Simulation summary

- cubic ZnF₂ (Fm-3m): r2SCAN+U atomic volume 10.3 Å^3/atom [experiment: ZnF2 (P42/mnm): volume = 11.56 Å³/atom (diffraction)]
- rhombohedral YBiN₂ (R-3m): r2SCAN+rVV10 atomic volume 15.6 Å^3/atom